Calculated properties

compound  symmetry  system  experiment  theory  remark  result
Ba5TeSe4  Immm  -  -  DD-PBE0  -  computed direct gap Eg,dir 3.082 eV
PtMn  P4/mmm  ε_[001] = -0.8%, uniaxial  unstrained PtMn (P4/mmm): volume = 13.79 Å³/atom (diffraction)  r2SCAN+rVV10  -  volume 14.6 Å^3/atom
La3TaO7  C222_1  -  -  r²SCAN  -  formation energy from the elements -3.64 eV/atom
CdSiP2  I-42d  +3.6% uniaxial strain along [110], other dimensions held  -  r²SCAN  -  mean distance to the closest neighbouring atom 2.350 Å; shortest center-to-vertex distance in the P coordination polyhedron 2.271 Å; longest P–X distance (X = first-shell neighbor) 2.628 Å
Na3AgLi2Sb2  P3m1  -  -  HSE06  -  formation energy from the elements -0.50 eV/atom
HfZr2Ru3  P4/mmm  -  -  MS2  -  electronic DOS in a window of about ±0.2 eV centered on the Fermi energy 0.247 states/eV per atom
ZrWSi  Ima2  -  -  PET-MAD-S 1.6 (machine-learned potential)  -  formation energy from the elements -0.42 eV/atom
aluminium arsenate  F-43m  -  -  PBEsol  -  polycrystalline shear modulus in the Voigt-Reuss-Hill approximation 31.26 GPa; E_Hill 85.45 GPa; elastic modulus C11 128.4 GPa; elastic modulus C12 95.85 GPa; elastic modulus C44 48.27 GPa
LiCd2GaS4  I-42m  -  -  HSE06  -  unit cell dimension a 5.753 Å; c 11.02 Å; mass density 3.912 g/cm³; mean distance to the closest neighbouring atom 2.376 Å; longest S–X distance (X = first-shell neighbor) 2.536 Å
WC-type niobium mononitride  -  under +4.5% shear between [11-20] and [1-100]  NbN (Fm-3m): plasma energy = 7.17 eV (film, 295 K, Drude-Lorentz fit to published optical spectra)  OFR2  doubtful  isotropically averaged Drude plasma energy 1.739 eV
Ru2Pt3Ag  P4/mmm  same cell size and shape as Ru2Ni3Ag  -  r2SCAN-L  -  computed band gap 0.00 eV
Cd2SeTe  P-4m2  -  -  PBEsol  -  computed band gap 0.40 eV
BaCaNb2O6  Fm-3m  at 7.5 GPa  -  PET-OMat-S (machine-learned potential)  -  minimum optical phonon frequency ω_min at the Γ point (imaginary modes negative) -121.1 1/cm
In4Ni4Bi3Sb  P-43m  -  -  LAK  doubtful: it includes the strain energy of another functional's geometry  formation energy from the elements 0.06 eV/atom
Mg3HgSSe3  Amm2  -  -  LDA  -  bulk modulus B0 56 GPa
BaLaAgS3  Cmcm  -  -  LDA  -  computed band gap 1.77 eV